Simulation summary

Q: What does HSE06 give for Ca1 Cl6 Ra2 in Immm?
A: The theoretical band gap is 6.29 eV.

Q: What does HSE06 with spin-orbit coupling give for Cd1 Sb2 Te4 in R-3m?
A: The theoretical band gap is 0.38 eV.

Task: estimate the r²SCAN+rVV10 result for Al1 As2 Cs2 Li1 in Ibam.
Answer: theoretical gap's slope with the logarithm of the volume 1.64 eV, gap's slope with pressure -69.8 meV per GPa and theoretical least direct gap's slope with the logarithm of the volume 1.83 eV

Q: What does r2SCAN give for Pt1 Si1 Th1 in I4_1md?
A: The net magnetic moment is 0.00 μB per atom.

Q: What does r²SCAN+D4 give for SbSBr in P21/m?
A: The volume is 29.1 Å³ per atom.
In experiments on SbSBr (Pnma), the volume is 26.18 Å³/atom (diffraction).

Q: What does r2SCAN give for Cu1 Mg1 P1 in Pnma?
A: The formation energy is -0.51 eV per atom.

Task: estimate the PBEsol result for β-LiAl in Fd-3m.
Answer: resistivity at 300 K of a square wire 8 nm wide 82.9 μΩ cm

Task: estimate the PBE result for Br3 I3 La1 Na1 Pb1 in P3.
Answer: theoretical least direct gap 2.99 eV

Task: estimate the r²SCAN, from the optical spectrum result for Ga2 Ge1 Mg1 Pt2 in P-4m2.
Answer: plasma energy of the free electrons 6.62 eV

Task: estimate the r2SCAN result for Al2 O4 Pb1 in Ama2.
Answer: hole mass in the heaviest direction 11.96 mₑ, holes' distance to the next band at their edge 0.20 eV, electrons' least distance to the next band, among the states near their edge 1.06 eV and holes' least distance to the next band, among the states near their edge 0.07 eV

Task: estimate the r²SCAN+rVV10 result for Al3 La1 Ni2 in P6/mmm.
Answer: field gradient Vzz at Al -1.65 10²¹ V/m², asymmetry η of the gradient at Al 0.36 and frequency of ²⁷Al's highest NQR line 1.71 MHz

Task: estimate the PBEsol result for Ru1 Sc3 in I-42m.
Answer: net magnetic moment 0.00 μB per atom

Task: estimate the PET-MAD, anharmonic (SCPH), on a structure that the potential relaxed and DFT didn't result for galena (PbS) in Fm-3m (temperature: 300).
Answer: lowest static frequency in the superlattice at 300 K by SCPH in a learned potential 27 cm⁻¹, static frequency of the softest mode that doubles the cell at 300 K by SCPH in a learned potential 41 cm⁻¹, static frequency of the lowest optical mode at Γ, if it's polar, at 300 K by SCPH in a learned potential 82 cm⁻¹, anharmonicity σ, with zero-point motion, at 300 K by SCPH in a learned potential 0.38, vibrational free energy at 300 K by SCPH in a learned potential -63.3 meV per atom and temperature from which it is stable by SCPH in a learned potential 0.0 K

Q: What does r2SCAN give for Sr2CdAs2 in Cmc21?
A: The density is 5.01 g/cm³, the energy above competing phases is -77 meV/atom and the cohesive energy is 3.23 eV/atom.

Task: estimate the HSE06 result for Na1 O6 Sc1 Ti2 in P2_1/m.
Answer: static dielectric constant 106.6

Task: estimate the r²SCAN+rVV10 result for defect chalcopyrite ZnGa2Se4 in I-4.
Answer: formation energy -0.76 eV per atom

Q: What does r2SCAN give for Ca2 O3 Y1 in C2/m?
A: The ratio of the second-greatest to the greatest of the three principal plasma energies is 1, the mean ε2 of the transitions between bands from 800 to 2500 nm is 0.4, the mean absorption of a small sphere in water from 700 to 1350 nm is 31.6 μm² per μm³ and the mean absorption of a small sphere in water from 400 to 700 nm is 36.3 μm² per μm³.

Task: estimate the PBE result for MoSi2-type TaNi2.
Answer: volume 13.3 Å³ per atom
Experiment gives it a volume of 13.11 Å³/atom (diffraction).

Task: estimate the r²SCAN, for the best-conducting or the mean polarisation result for Au1 Li1 Mg2 in Fm-3m.
Answer: energy of the lowest plasmon for the best-conducting or the mean polarisation 2.59 eV

Q: What does r²SCAN+rVV10 give for Ag2 Cl6 Na1 Y1 in R-3?
A: The net magnetic moment is 0.00 μB per atom.

Task: estimate the r²SCAN+rVV10 result for La1 Pt1 in Fm-3m.
Answer: density 10.43 g/cm³, cohesive energy 6.36 eV/atom and states at Fermi level 0.514 per eV per atom

Task: estimate the the Wannier-Mott model (on r²SCAN's masses and permittivity) result for Cd2 I1 P1 in Pna2_1.
Answer: radius of the exciton by the Wannier-Mott model 26.9 Å and binding energy of the exciton by the Wannier-Mott model 0.044 eV

Task: estimate the r²SCAN, for the best-conducting or the mean polarisation result for Cu1 Li1 Sb1 in P4/nmm.
Answer: energy of the lowest plasmon for the best-conducting or the mean polarisation 2.39 eV

Task: estimate the r²SCAN+rVV10 result for Fe1 Rb1 Se2 in Immm.
Answer: density 4.29 g/cm³, energy above competing phases 11 meV/atom and cohesive energy 3.71 eV/atom

Q: What does PBE give for Al2 Ba1 Se6 Ti1 in P1?
A: The net magnetic moment is 0.00 μB per atom.

Task: estimate the r2SCAN result for LuRu2Si2 in I4/mmm.
Answer: density 8.91 g/cm³, energy above competing phases -129 meV/atom and states at Fermi level 0.45 per eV per atom

Task: estimate the r2SCAN result for CaPdAs in P-6m2.
Answer: volume 21.2 Å³ per atom

Task: estimate the DD-r²SCANH with spin-orbit coupling result for As2 Mg2 Sr1 in P-3m1.
Answer: theoretical band gap 2.24 eV

Q: What does r²SCAN, from the Fermi surface give for Ca1 N2 Ta1 in P6_3/mmc?
A: The mean plasma frequency is 5.15 eV.

Task: estimate the HSE06+D3 result for FeOCl-type ZrNCl.
Answer: theoretical band gap 2.94 eV
In experiments on ZrNCl (R-3m), the band gap is 2.5 eV.

Q: What does r2SCAN give for Sr3Ir4Ge4 in I-43m?
A: The volume is 20.8 Å³ per atom.

Q: What does HSE06 give for B4 N4 P4 Se3 in C2/m?
A: The theoretical least direct gap is 2.99 eV.